First-principles data

Within SevenNet-l3i5 (machine-learned potential), Mg2MnZnO4 (P4mm) (remark: not the ground state) is found to have a shear modulus (Hill average) of 65.36 GPa, a Young's modulus (Hill average) of 168.6 GPa, an elastic constant C11 of 236.7 GPa, an elastic constant C12 of 72.07 GPa, an elastic constant C13 of 98.17 GPa and an elastic constant C33 of 194.1 GPa.

fluorite-type SnO2 (Fm-3m) was studied in MACE-MPA-0 (machine-learned potential), where its energy relative to the P6222 structure equals -171.5 meV/atom.

hexagonal ZrWN2 (P-6m2) (uniaxial strain ∥ [0001]: +1%) was studied in PBEsol, where its density of states within about 0.2 eV of the Fermi level equals 0.195 states/eV per atom, its mean Fermi velocity equals 2.937 10⁵ m/s, its energy relative to the unstrained cell equals 1.335 meV/atom and its uniaxial stress, positive in tension equals 4.037 GPa.

MnSn (P4/mmm) was studied in PBE, where its formation energy equals 0.25 eV per atom.

When HfIr3 (Pm-3m) is measured, the volume is 15.13 Å³/atom (diffraction). L12 HfIr3 was studied in RPBE, where its volume equals 15.8 Å³ per atom.

Within SevenNet-0 (machine-learned potential), hexagonal Ag6BSi2 (P-62m) is found to have a volume of 16.7 Å³ per atom.

When SrZrO3 (Pnma) is measured, the volume is 13.79 Å³/atom (diffraction). orthorhombic SrZrO3 (Imma) was studied in rigid-ion Morse (force field), where its volume equals 14.1 Å³ per atom.

Within revTPSS, hexagonal RuTaCN (P6_3mc) (in the RuMoCN lattice) is found to have a computed band gap of 0.00 eV.